| formula | space group | case | method | remark | V/N [A^3/atom] | lab value |
|---|---|---|---|---|---|---|
| wurtzite ZnS | P63mc | +2.4% uniaxial strain along [0001] | DFT-PBE | - | 20.5 | unstrained ZnS (P63mc): volume 19.81 Å³/atom (diffraction) |
| B3 AlAs | - | -0.5% [001] uniaxial strain | PBE+D3 | doubtful | 23.0 | unstrained AlAs (F-43m): volume 22.67 Å³/atom (diffraction) |